First-principles data

Q: What does LDA (VWN) give for Zn2SeTe [R3m]?
A: The computed band gap Eg is 0.39 eV.
Measurements on ZnSe0.5Te0.5 (alloy, F-43m) find a band gap of 2.12 eV.

Q: What does DFT (r2SCAN) give for Cd₂PbSnTe₈Zn₄ [Pm] (+1.2% (010) biaxial strain)?
A: The computed band gap Eg is 1.10 eV.

Q: What does DFT-LDA give for ordered AlP₀.₅As₀.₂₅Sb₀.₂₅ [Cm]?
A: The computed band gap Eg is 0.81 eV.

Task: estimate the hybrid DFT (HSE06) result for AlO₃Sc [Cm].
Answer: computed band gap Eg 4.91 eV

Task: estimate the r2SCAN+D3(BJ) result for CuLaO₆Zr₂ [P4/mmm].
Answer: computed band gap Eg 1.18 eV

Task: estimate the HSE06@PBE result for AlSb [F4̄3m] (+2.4% (111) biaxial strain).
Answer: computed band gap Eg 1.30 eV
In experiments on unstrained AlSb (F-43m), the band gap is 1.63 eV (300 K, bulk).

Task: estimate the mBJ result for beta-GaHO₂ [Pmn2₁].
Answer: computed band gap Eg 5.47 eV
When GaHO2 (Pnma) is measured, the band gap is 4.9 eV (nanostructure, UV-vis absorption).

Q: What does DFT (r2SCAN) give for SrTi2PbO6 [P4/mmm] (at 2 GPa)?
A: The computed band gap Eg is 2.34 eV.
In the lab, Pb0.5Sr0.5TiO3 (alloy) shows an optical gap of 3.55 eV (film).

Q: What does PBE+D3(BJ) give for ordered Cd₀.₅Zn₀.₅Cl₂ [C2/m] (strained +3% in shear between [010] and [001])?
A: The computed band gap Eg is 3.66 eV.

Task: estimate the r2SCAN+rVV10 result for ordered KTa₀.₅Nb₀.₅O₃ [P4/mmm] (strained +1.5% in shear between [110] and [001]).
Answer: computed band gap Eg 1.96 eV
As measured, unstrained KTa0.5Nb0.5O3 (alloy) has a band gap of 3.6 eV.

Q: What does hybrid DFT (HSE06) give for BaSrSbCl [P4/mmm] (on the lattice of BaSrAsCl)?
A: The computed band gap Eg is 0.00 eV.

Q: What does PBE0 give for Ta2NbSbO10 [Amm2]?
A: The computed band gap Eg is 5.22 eV.